1. SnZrPb₂O₆ (space group P4/mmm): SevenNet-l3i5 (machine-learned potential) V/N 14 A^3/atom
2. Hf₃GeO₈ (space group C2/m): PBEsol V/N 12 A^3/atom
3. A15 V₃Sb (space group Pm3̄n): PBE V/N 15 A^3/atom [experiment: volume = 14.71 Å³/atom (diffraction)]
4. Hf2N (space group P42/mnm), at 4 GPa: MACE-MPA-0 (machine-learned potential) V/N 15 A^3/atom
5. gallia (space group Ia3̄): MACE-MPA-0 (machine-learned potential) V/N 10 A^3/atom [experiment: Ga2O3 (C2/m): volume = 10.44 Å³/atom (273 K, diffraction)]
6. ZnAgLuP₂ (space group P3m1): SevenNet-0+D3(BJ) (machine-learned potential) V/N 18 A^3/atom
7. NiPt₃Ti₄Si₈ (space group Pm), -1% uniaxial strain along [001]: PET-OMat-S (machine-learned potential) V/N 15 A^3/atom
8. ordered Sn₀.₅Si₀.₅O₂ (space group Pmn2₁), +1.5% biaxial strain in the (100) plane: PBEsol V/N 10 A^3/atom
9. titania-B, -1.5% biaxial strain in the (001) plane: GFN1-xTB (tight binding) V/N 10 A^3/atom [experiment: unstrained TiO2 (P42/mnm): volume = 10.39 Å³/atom (300 K, diffraction)]
10. Sc4V3As3 (space group P63mc): PBE V/N 18 A^3/atom
11. Au₂Mn₂P (space group Cccm): PBE V/N 17 A^3/atom
12. HfCoSi (space group F-43m), -1.5% biaxial strain in the (110) plane: PET-OMat-S (machine-learned potential) V/N 16 A^3/atom